Simulation summary

O₅TiW (space group #38), +2.4% isotropic strain within the (001) plane; PET-OMAD-S (machine-learned potential); V/N 13.3 Å3/atom
CoPd (space group #166); EAM (force field); V/N 13.2 Å3/atom
HfO₉Sr₃Zr₂ (space group #65); DFT (PBEsol); V/N 14.0 Å3/atom
NaNbS₂ (space group #194); revPBE; V/N 18.6 Å3/atom; vs observed: volume 17.81 Å³/atom (diffraction)